DFT results

| Formula | Method | Volume per atom [Å³/atom] | experiment |
|---|---|---|---|
| tetragonal trizinc diphosphide | r2SCAN | 18.3 | volume 18.59 Å³/atom (diffraction) |